First-principles data

- Ge2SiN4 (space group No. 6): r²SCAN computed largest E_g near the Fermi energy 3.158 eV, computed electronic gap between occupied and empty levels 3.158 eV
- SnGeSb4Te8 (space group No. 12), freestanding sheet, 1 layer: HSE06@PBE valence band maximum below the vacuum level 4.86 eV
- ordered MoTe0.5S1.5 (space group No. 8), freestanding sheet, 2 layers: PBE0@PBE computed band-gap energy 1.75 eV
- In2Ga4Se3S3 (space group No. 8), freestanding sheet, 1 layer: PBE+D3(BJ) (remark: doubtful) electron affinity χ 4.19 eV
- argutite (germania): HSE06@PBE computed largest E_g near the Fermi energy 2.971 eV, computed electronic gap between occupied and empty levels 2.971 eV [measured: band gap = 4.68 eV (rutile, 10 K, optical absorption)]
- (110) MgHf2N3I surface (space group No. 123), 6.7 Å film: LDA computed band-gap energy 0.24 eV
- (100) In2GaNSb2 surface (space group No. 119), 8.2 Å film: PBE+D3 (remark: doubtful: it includes the strain energy of another functional's geometry) surface energy per unit area 0.47 J/m^2
- LiBiCl4 (space group No. 12), freestanding sheet, 1 layer: RPBE+D3 computed direct band gap 3.296 eV
- Hf5Si3N (space group P63/mcm), Zr substituting for Hf (8-fold site), 1 in 20: PBE density of states N(E) averaged over approximately E_F ± 0.4 eV 0.383 states/eV per atom
- ZrHfBr4Cl2 (space group No. 12): PET-MAD-S 1.6 (machine-learned potential) (remark: doubtful: it includes the strain energy of another functional's geometry) E_form -1.81 eV atom⁻¹
- zinc-blende SiGe (space group F-43m), (110) surface, 15.9 Å film, hydrogen-capped: HSE06@PBE computed direct band gap 1.556 eV
- Ga3PO7 (space group No. 160), V_O^× defect (2-fold site), 33-atom cell: PBE maximum atomic displacement in the host lattice 0.491 angstrom
- (11-20) CoPd surface (space group No. 187), 9.3 Å film: PBEsol surface energy per unit area 2.09 J/m^2
- ScS (scandium monosulfide), slab model of the (110) surface, about 9 Å thick: PBEsol density of states N(E) averaged over approximately E_F ± 0.2 eV 0.713 states/eV per atom
- ordered Ge1.5Si1.5N4 (space group No. 174): PBE0 computed largest E_g near the Fermi energy 5.612 eV, computed electronic gap between occupied and empty levels 5.612 eV
- (11-20) ordered Sc0.5Ga0.5N surface (space group No. 156), 8.4 Å film: LDA valence band maximum below the vacuum level 4.44 eV
- MoSiC2 (space group No. 186), As_C defect (next to 3 Mo and 1 Si), 1 in 16: PET-OMat-S (machine-learned potential) substitution energy -0.12 eV
- (11-20) Ge2Si3C3Sn2 surface (space group No. 160), 5.4 Å film: PBE vacuum work function 4.72 eV
- (100) CaFe2P2 surface (space group No. 139), 5.7 Å film: PBEsol vacuum work function 4.07 eV
- θ-tantalum nitride, H_i^× defect, 36-atom cell, Ta-rich: PBEsol E_f 1.01 eV
- LiGe2N3 (space group No. 36): r²SCAN (remark: doubtful) E_form -0.45 eV atom⁻¹
- (11-20) Li4AgCuSb2 surface (space group No. 160), 4.6 Å film: PBE valence band maximum below the vacuum level 3.24 eV
- Ge3C (space group P-6m2): LDA (remark: doubtful: it includes the strain energy of another functional's geometry) E_form 0.60 eV atom⁻¹
- (001) Ti2Ag surface (space group No. 139), 5.9 Å film: r²SCAN density of states N(E) averaged over approximately E_F ± 0.2 eV 1.996 states/eV per atom
- Hf5CN4 (space group No. 166), V_N^× defect (site 1 of 2), 30-atom cell, from the pure elements: LDA (remark: doubtful: it includes the strain energy of another functional's geometry) E_f 4.40 eV
- ZnHgTe2 (space group R3m), (11-20) surface, 9.0 Å film: PBE surface energy per unit area 0.13 J/m^2
- LuAlO3 (LuAP) (space group No. 160), Zn_Lu defect, 1 in 7: PBE highest spin moment of any atom 0.145 μ_B
- Ag5Pb2O6 (space group P-31m), Sb substituting for Pb, 1 in 4: PBE substitution energy -1.86 eV
- (110) Si2CGe surface (space group No. 31), 9.2 Å film: r²SCAN density of states N(E) averaged over approximately E_F ± 0.2 eV 0.179 states/eV per atom
- In3AsSb2 (space group I-4m2), neutral As vacancy, 30-atom cell: BLYP (remark: doubtful) total magnetization of the cell 0.000 μ_B, highest spin moment of any atom 0.000 μ_B
- (100) LiBeP surface (space group No. 129), 7.2 Å film: PBE+D3(BJ) valence band maximum below the vacuum level 4.33 eV
- Ti2SiGe (space group C2/m), (010) surface, 7.3 Å film: revPBE vacuum work function 3.85 eV